DFT results

DFT (PBE) predicts that RhZr (Pm3̄m) has a DOS near EF (about ±0.2 eV) of 0.931 states/eV per atom and an average electron speed at the Fermi level of 5.603 10⁵ m/s. DFT-LDA gives AlOsBa₂O₆ (Fm3̄m) (remark: not the ground state) a DOS near EF (about ±0.2 eV) of 0.566 states/eV per atom, a spin polarization near the Fermi level of 0.88 % and a max. atomic spin moment ms of 0.907 Bohr magnetons. SevenNet-l3i5 (machine-learned potential) gives NbTaLi₂O₆ (R3̄) (remark: without LO-TO splitting) a highest optical phonon frequency at Γ of 863 1/cm. PBE+D3(BJ) gives V₂S₂SeTe (P3m1) a DOS near EF (about ±0.2 eV) of 0.627 states/eV per atom, a spin polarization near the Fermi level of -48.20 % and a max. atomic spin moment ms of 0.853 Bohr magnetons. GFN1-xTB (tight binding) predicts that GaInPAs (P4̄m2) (-0.75% biaxial strain in the (001) plane) has an E(ε) − E(0) of 0.705 meV per atom and a mean in-plane stress (negative in compression) of -0.619 GPa. DFT (PBE) predicts that a 2D sheet of Sn₂MgO₃ (+2% uniaxial strain along a shortest lattice vector) has an ionization potential of 4.88 eV. DFT (PBEsol) predicts that SnTeO₄ (Cmmm) (at 10 GPa) has a cell length a of 6.808 angstrom, a b-axis length of 6.822 angstrom, a cell parameter along the c axis of 3.271 angstrom, a crystallographic density Dx of 6.783 g/cm³, a mean distance to the closest neighbouring atom of 2.059 angstrom and a shortest Te–neighbor distance in the first coordination shell of 2.128 angstrom. DFT-LDA gives alpha-SnPbF₄ a calculated bandgap energy of 3.26 eV. In the lab, SnPbF4 (fluorite, Fm-3m) shows a band gap of 3.5 eV (quenched to room temperature). DFT (PBEsol) gives Mo₅B₂Si (I4/mcm) (at 20 GPa) a cell length a of 5.884 angstrom, a cell parameter along the c axis of 10.77 angstrom, a crystallographic density Dx of 9.429 g/cm³, a mean distance to the closest neighbouring atom of 2.249 angstrom, a shortest B–neighbor distance in the first coordination shell of 2.028 angstrom and a distance from B to its farthest first-shell neighbor of 2.342 angstrom. In the lab, Mo5B2Si (T2, I4/mcm) at ambient pressure shows a density of 8.81 g/cm³. In the lab, Mo5B2Si (tetragonal, I4/mcm) at ambient pressure shows a = 5.998, c = 11.027 Å. DFT (PBE) gives rock-salt YN (Fm3̄m) (+1.6% uniaxial strain along [110]) a crystallographic density Dx of 5.766 g/cm³, a mean distance to the closest neighbouring atom of 2.440 angstrom, a shortest N–neighbor distance in the first coordination shell of 2.440 angstrom, a distance from N to its farthest first-shell neighbor of 2.465 angstrom and an avg. transverse strain εT of -0.303 %. When unstrained YN (cubic, Fm-3m) is measured, the density is 5.9 g/cm³ (theoretical (fully dense) density). WC gives VNbN₂ (Pmm2) an atomic volume of 9.6 Å^3/atom. DFT (PBE) gives zinc-blende SnGe a cell length a of 6.219 angstrom, a crystallographic density Dx of 5.285 g/cm³ and a mean distance to the closest neighbouring atom of 2.693 angstrom. HSE06@PBE gives rock-salt BaTe (Fm3̄m) a calculated bandgap energy of 2.27 eV. rev-vdW-DF2 predicts that W₄STe₇ (Pm) has an enthalpy of formation of -0.15 eV atom⁻¹. MACE-MPA-0 (machine-learned potential) gives Ga₃In₄P₂As₅ (R3m) (+2.4% biaxial strain in the (0001) plane) an atomic volume of 27.3 Å^3/atom. GW (G0W0 from PBE) predicts that 3R-MoSSe (at 1 GPa) has a calculated bandgap energy of 0.98 eV. Experiment gives MoSSe (P3m1) a band gap of 1.96 eV (film, 1 layer, 13 K, scanning tunnelling spectroscopy). DFT (PBE) predicts that alumotantite (TaAlO₄) (+0.8% biaxial strain in the (010) plane) has a calculated bandgap energy of 3.29 eV. DFT (PBE) gives L10 PdAu a B0 of 155 GPa. HSE06 hybrid DFT gives MoWSe₂Te₂ (P3m1) a calculated bandgap energy of 0.84 eV. DFT (PBE) gives Sr₂GeMnO₆ (P3̄m1) (at 6 GPa) (remark: not the ground state) a calculated bandgap energy of 1.33 eV. DFT (PBE) gives ScGaO₃ (R3c) (-1.6% uniaxial strain along [11-20]) an atomic volume of 11.0 Å^3/atom. DFT (PBE) predicts that B₄N₂AsP (P1) (-1% uniaxial strain along [001]) has an atomic volume of 10.3 Å^3/atom. DFT (PBEsol) gives Pb₅SSe₂Te₂ (R3m) (+2.4% biaxial strain in the (0001) plane) a lattice strain Δd/d0 of the (0001) planes of -2.668 %. PW91 gives AlNiCoTa (P4mm) a calculated bandgap energy of 0.00 eV. DFT (PBE) gives ZrWN2 (P-6m2) a cell length a of 2.970 angstrom, a cell parameter along the c axis of 5.783 angstrom, a crystallographic density Dx of 11.39 g/cm³, a mean distance to the closest neighbouring atom of 2.194 angstrom, a shortest W–neighbor distance in the first coordination shell of 2.142 angstrom and a distance from W to its farthest first-shell neighbor of 2.142 angstrom. DFT (PBE) predicts that ZrHfGe₂O₈ (I4̄) (-0.5% uniaxial strain along [110]) (remark: doubtful) has a direction-averaged hole mass mh (harmonic mean) of 1.469 mₑ. DFT (PBEsol) predicts that Zr₂W₃Hf₃C₄ (P3m1) has a cell length a of 3.143 angstrom, a cell parameter along the c axis of 20.36 angstrom, a crystallographic density Dx of 12.56 g/cm³, a mean distance to the closest neighbouring atom of 2.338 angstrom, a shortest Hf–neighbor distance in the first coordination shell of 2.200 angstrom and a distance from Hf to its farthest first-shell neighbor of 2.252 angstrom. HSE06@PBE gives In₂GaBP₄ (Pm) (+3% shear strain between [010] and [001]) a calculated bandgap energy of 0.80 eV. DFT (PBEsol) predicts that GeSi₃O₈ (P2/m) (+1% biaxial strain in the (010) plane) has an electron band mass of 0.45 mₑ. GFN1-xTB (tight binding) predicts that TiW2MoS8 (P3m1) has an atomic volume of 17.1 Å^3/atom. PBE+U gives Nb₂CaO₆ (Fm3̄m) (remark: doubtful) a direction-averaged hole mass mh (harmonic mean) of 1.518 mₑ. PET-OMAD-S (machine-learned potential) gives B2 AlRh (Pm3̄m) (at 3 GPa) (remark: without LO-TO splitting) a highest optical phonon frequency at Γ of 291 1/cm.